DFT results

[PW91] Hg1 In2 Se4 in C2: calculated band gap = 0.63 eV [experiment: Hg1 In2 Se4 (I-4): band gap 1.58 eV (experimental column of Table 2)]
[GGA-PBE] Hf1 N1 Ti1 in Pmn2_1: mean atomic volume = 14.0 Å³/atom
[PET-OMat-S (machine-learned potential)] Hg2AsI in R3m: mean atomic volume = 36.2 Å³/atom
[GGA-PBEsol] Al1 O4 Ta1 in C2/m, (100) surface plane, 5.8 Å film: γ_surf = 0.74 J m⁻²
[LAK] Be4 Cd1 Se5 in I-4m2 (remark: doubtful: it includes the strain energy of another functional's geometry): enthalpy of formation = -0.79 eV atom⁻¹
[r²SCAN] Al1 Li2 O4 V1, (100) film, about 10 Å thick (on the ordered crystal's own axes), with Co for the outermost V: magnetization M = 0.25 Bohr magnetons per atom
[r²SCAN] Fe3 Ni2 in R-3m, (10-11) surface plane, 9.9 Å film (remark: doubtful: it includes the strain energy of another functional's geometry): γ_surf = 2.52 J m⁻²
[HSE06] Ca1 Mg2 Sb2 in P-3m1: calculated band gap = 1.41 eV
[GGA-PBEsol] Tl6SiGeF14 in Cmmm: mean atomic volume = 16.6 Å³/atom
[GGA-PBE] C2 Nb1 Ta1 in R-3m, (11-20) surface plane, 9.4 Å film: DOS within ~0.2 eV of E_F = 0.370 states/eV per atom
[r²SCAN] TiNbO4 in Cm: average nearest-neighbor distance around Nb (CN = 5) = 1.995 Å
[rev-vdW-DF2] Bi2 Ge1 Te4 in R3m, Si(Bi) defect (site 2 of 2), 1 in 8: substitutional energy = 0.88 eV
[GGA-PBE] Al1 O3 Sc1 in R32, Zn(Al) defect, 1 in 8: lattice constant a = 5.128 Å, unit-cell edge length c = 13.81 Å, average nearest-neighbor distance at the 6-coordinate dopant site = 2.131 Å, ΔV/V (per-atom volumes) = 1.456 %
[HSE06@PBE] Ag5PS4ICl in Pm: calculated band gap = 2.32 eV
[revPBE] Cd1 In1 in Cmmm, (010) surface plane, 11.8 Å film: calculated band gap = 0.00 eV
[LDA] Cs2 Pd2 Pt1 S4 in Fmmm (remark: doubtful: it includes the strain energy of another functional's geometry): enthalpy of formation = -0.87 eV atom⁻¹
[MACE-MPA-0 (machine-learned potential)] Ba2 O1 S5 Ti2 in I4/mmm: mean atomic volume = 21.0 Å³/atom
[BLYP] C4 Ge1 Si4 Sn1 in Cm, neutral C(i) defect, 30-atom cell, from the pure elements (remark: doubtful: it includes the strain energy of another functional's geometry): defect formation energy = 3.34 eV
[HSE06] rutile-type SiO2: calculated band gap = 6.90 eV [experiment: optical gap 8.75 eV (single crystal, 290 K, optical absorption threshold)]
[GGA-PBEsol] In2AlP3 in P3m1, neutral P-on-Al antisite, 24-atom cell: average outward displacement of the defect's nearest neighbors = -0.014 Å, maximum displacement of a host atom from its unrelaxed position = 0.174 Å
[PBE+D3(BJ)] S2 W1 in P6_3/mmc, sheet, 4 layers: cleaving energy = 0.59 J m⁻²
[MACE-MPA-0 (machine-learned potential)] Au1 Ni1 in R-3m, (10-10) surface plane, 4.9 Å film: γ_surf = 1.02 J m⁻²
[GGA-PBE] C2 Si1 Ta1 in P-4m2, P(C) defect, 1 in 16: DOS within ~0.4 eV of E_F = 0.452 states/eV per atom
[GGA-PBEsol] GeSiO4 in I41md, (110) surface, 6.5 Å film: IP = 8.49 eV
[r²SCAN] SnPbSi4Ge6 in Cm, (010) surface, 18.3 Å film (remark: doubtful: it includes the strain energy of another functional's geometry): γ_surf = 1.21 J m⁻²
[r²SCAN] Mn1 P2 S6 Sn1, sheet: electron band mass = 1.48 mₑ
[PBE+D3] Cd1 S2 Zn1 in P-4m2, neutral Zn(S) defect, 32-atom cell, from the pure elements (remark: doubtful: it includes the strain energy of another functional's geometry): defect formation energy = 4.11 eV
[GGA-PBEsol] Ga1 In1 Se2 in R3m, sheet, 3 layers (remark: doubtful): IP = 5.66 eV
[mBJ] Cd2SSe in P3m1, As substituting for Se, under -2.4% of biaxial strain in the (0001) plane, 11.1% As: net μ_spin per cell = 1 Bohr magnetons, largest local magnetic moment (spin contribution) = 0.306 Bohr magnetons
[PET-OMAD-S (machine-learned potential)] SiC in Imm2, N substituting for C, under +2.25% of biaxial strain in the (110) plane, 1 in 16: substitutional energy = -1.38 eV
[GGA-PBE] O4 Si1 Sn1 in Cmmm, (010) surface plane, 12.9 Å film: IP = 7.09 eV
[LDA] Hf1 S3 Se1 Zr1 in Cm, sheet, 1 layer (remark: doubtful: it includes the strain energy of another functional's geometry): enthalpy of formation = -1.63 eV atom⁻¹